Q: What does DFT (LDA) give for GeSiO4 [P21]?
A: The volume is 14.0 Å³/atom.

In the lab, FeAs2 (Pnnm) shows a volume of 15.24 Å³/atom (diffraction).
Task: estimate the DFT-PBEsol result for löllingite (FeAs2).
Answer: volume 14.8 Å³/atom

Q: What does PET-OMAD-S (machine-learned potential) give for GeSi3 [R3m]?
A: The volume is 20.6 Å³/atom.

Task: estimate the PET-OMat-S (machine-learned potential) result for In2GaAlP4 [P3m1].
Answer: volume 23.6 Å³/atom

Task: estimate the DFT-r2SCAN result for HfSnO4 [Cmmm].
Answer: volume 12.3 Å³/atom

Q: What does DFT-PBE give for Ta2WMoSi8 [Cmm2]?
A: The volume is 14.2 Å³/atom.

Task: estimate the DFT (LDA) result for In5AlSb6 [Pm].
Answer: volume 32.9 Å³/atom

Task: estimate the DFT-r2SCAN result for Sn12Si7Ge [Pm].
Answer: volume 28.8 Å³/atom

Experimentally, As (R-3m) has a volume of 21.33 Å³/atom (78 K, diffraction).
Q: What does PET-OMat-S (machine-learned potential) give for gray As?
A: The volume is 22.6 Å³/atom.

Experimentally, ZrAl3 (I4/mmm) has a volume of 17.34 Å³/atom (diffraction).
Task: estimate the DFT-PBE result for tetragonal ZrAl3.
Answer: volume 17.5 Å³/atom

Task: estimate the DFT-r2SCAN result for ThPt3 [P63/mmc].
Answer: volume 18.8 Å³/atom

Q: What does Stillinger-Weber (force field) give for ordered Cd0.75Hg0.25S0.25Te0.75 [R3m]?
A: The volume is 31.5 Å³/atom.

Q: What does DFT-PBEsol give for ordered YSc2Al0.5Ga0.5N4 [Cmmm]?
A: The volume is 11.5 Å³/atom.

Experimentally, TiTe2 (P-3m1) has a volume of 26.76 Å³/atom (diffraction).
Task: estimate the r2SCAN+D3(BJ)-ATM result for 1T-TiTe2.
Answer: volume 27.3 Å³/atom

Task: estimate the DFT-r2SCAN result for CsScMoWO8 [P3m1].
Answer: volume 20.0 Å³/atom

Q: What does DFT-PBE give for Sc5InN6 [C2/m]?
A: The volume is 11.7 Å³/atom.

In experiments on Ta2O5 (Pmmm), the volume is 12.73 Å³/atom (diffraction).
Task: estimate the MACE-MPA-0 (machine-learned potential) result for Ta2O5 [Cmmm].
Answer: volume 14.2 Å³/atom

Task: estimate the PET-OMAD-S (machine-learned potential) result for ordered In0.5Ga0.5P0.5As0.5 [Pm].
Answer: volume 24.0 Å³/atom

As measured, LiPd (Pm-3m) has a volume of 13.19 Å³/atom (diffraction).
Q: What does DFT-PBEsol give for CsCl-type LiPd [Pm-3m]?
A: The volume is 12.7 Å³/atom.

In experiments on Ge (Fd-3m), the volume is 22.64 Å³/atom (298 K, diffraction).
Task: estimate the PET-OMat-S (machine-learned potential) result for diamond-cubic Ge [Fd-3m].
Answer: volume 24.0 Å³/atom

As measured, AgSbTe2 (P4/mmm) has a volume of 27.91 Å³/atom (293 K, diffraction).
Q: What does DFT-PBEsol give for AgSbTe2 [P4/mmm]?
A: The volume is 27.1 Å³/atom.

In experiments on RbAlF4 (P4/mbm), the volume is 13.74 Å³/atom (diffraction).
Task: estimate the PET-MAD-S 1.6 (machine-learned potential) result for RbAlF4 [P4/mbm].
Answer: volume 13.7 Å³/atom

Task: estimate the SevenNet-0 (machine-learned potential) result for SbO2F [P42/mmc].
Answer: volume 15.1 Å³/atom

Q: What does DFT-PBEsol give for In2AlNP2 [P3m1]?
A: The volume is 20.2 Å³/atom.